First-principles data

Calculations on BaMg₂P₂ [P3̄m1, trigonal] with LDA yield a ΔEf of -0.98 eV atom⁻¹.

With MACE-MPA-0 (machine-learned potential), we obtain for VPdSi [P4/nmm] a ΔEf of -0.15 eV atom⁻¹.

Calculations on TiAlN₂ [P4̄m2, tetragonal] with GGA-PBEsol yield a ΔEf of -1.31 eV atom⁻¹.

Calculations on Pb3GeO8 [Immm] with GGA-PBE yield a ΔEf of -0.97 eV atom⁻¹.

Calculations on Ta₂AgAl₅ [P4/mmm, tetragonal] with PET-OMAD-S (machine-learned potential) yield a ΔEf of -0.13 eV atom⁻¹.

In the lab, HfOs (Pm-3m) shows a formation enthalpy of -93.4 kJ/mol. With GGA-PBE, we obtain for HfOs [Pm3̄m, cubic] a ΔEf of -0.71 eV atom⁻¹.

With LDA, we obtain for CsSnAs [P6₃mc, hexagonal] a ΔEf of -0.40 eV atom⁻¹.

With GGA-PBEsol, we obtain for HfZr₂N₃ [I4/mmm, tetragonal] a ΔEf of -1.98 eV atom⁻¹.

Calculations on WTaC [R3m] with SevenNet-l3i5 (machine-learned potential) yield a ΔEf of -0.24 eV atom⁻¹.

With GGA-PBEsol, we obtain for Ta2MoN3 [P-6m2] a ΔEf of -1.02 eV atom⁻¹.

With PET-OMAD-S (machine-learned potential), we obtain for InBNSb [R3m, rhombohedral] a ΔEf of 0.05 eV atom⁻¹.

Experiment gives MgSe (Fm-3m) a formation enthalpy of -293 kJ/mol (powder, tabulated experimental enthalpy). Calculations on zinc-blende magnesium selenide with revTPSS yield a ΔEf of -1.32 eV atom⁻¹.

Calculations on CaCd₂P₂ [P3̄m1, trigonal] with GGA-PBEsol yield a ΔEf of -0.58 eV atom⁻¹.

With r²SCAN, we obtain for Al₃PN₂ [I4̄m2, tetragonal] (remark: doubtful: it includes the strain energy of another functional's geometry) a ΔEf of -1.05 eV atom⁻¹.

Calculations on NiCuAl₂ [P4/mmm, tetragonal] with GGA-PBEsol yield a ΔEf of -0.46 eV atom⁻¹.

With r²SCAN, we obtain for HfAlCN [P3m1, trigonal] a ΔEf of -0.49 eV atom⁻¹.

Calculations on Pb2CdS2Se [P-3m1] with LDA yield a ΔEf of -0.56 eV atom⁻¹.

With vdW-DF, we obtain for collapsed tetragonal CaFe2As2 [I4/mmm] a ΔEf of -0.39 eV atom⁻¹.

With GGA-PBE, we obtain for GaB₂N₂P [P3m1, trigonal] a ΔEf of -0.35 eV atom⁻¹.

With rVV10, we obtain for HfGeN₂ [R3m, rhombohedral] a ΔEf of -0.55 eV atom⁻¹.

With GGA-PBEsol, we obtain for Heusler HfPd₂Al [Fm3̄m, cubic] a ΔEf of -0.84 eV atom⁻¹.

With SCAN, we obtain for Hf₂Ge [I4/mcm, tetragonal] (remark: doubtful: it includes the strain energy of another functional's geometry) a ΔEf of -0.72 eV atom⁻¹.

With GGA-PBEsol, we obtain for CaYGeH [P-6m2] a ΔEf of -0.51 eV atom⁻¹.

Calculations on Nb₂W₂C₃ [I4/mmm, tetragonal] with GGA-PBEsol yield a ΔEf of -0.25 eV atom⁻¹.

With GGA-PBEsol, we obtain for ZrInN₂ [P4/nmm, tetragonal] (2 + 2 superlattice) a ΔEf of -0.80 eV atom⁻¹.

With vdW-DF-cx, we obtain for A15 Ta₃Sn (remark: doubtful: it includes the strain energy of another functional's geometry) a ΔEf of -0.02 eV atom⁻¹.

With LDA, we obtain for ZrCoP [F4̄3m, cubic] a ΔEf of -1.12 eV atom⁻¹.

Calculations on MoGeC₂ [R3m, rhombohedral] with r²SCAN+SOC yield a ΔEf of 0.54 eV atom⁻¹.

Calculations on ScAg2Al [Fm-3m] with GGA-PBEsol yield a ΔEf of -0.37 eV atom⁻¹.

In the lab, SiO2 (P42/mnm) shows a formation enthalpy of -874.4 kJ/mol (stishovite, 298 K). With r²SCAN, we obtain for rutile-type silica (remark: doubtful: it includes the strain energy of another functional's geometry) a ΔEf of -2.92 eV atom⁻¹.

With GGA-PBEsol, we obtain for Sc₂InAlN₄ [Cmmm, orthorhombic] a ΔEf of -1.25 eV atom⁻¹.

Calculations on Ta2WN3 [P-6m2] with GGA-PBEsol yield a ΔEf of -0.96 eV atom⁻¹.